Simulation summary

| Crystal | Symmetry | Theory | Volume per atom [A^3/atom] | measured |
|---|---|---|---|---|
| Cs2ZrF6 | Fm-3m | r2SCAN0 | 21.8 | Cs2ZrF6 (P-3m1): volume = 19.81 Å³/atom (diffraction) |
| CsMnFeS3 | C2221 | r2SCAN+rVV10 | 24.0 | - |
| Tl2Zn3Se4 | Ibam | r²SCAN | 25.6 | - |
| MnPdF4 | P-421m | r2SCAN+U | 13.6 | - |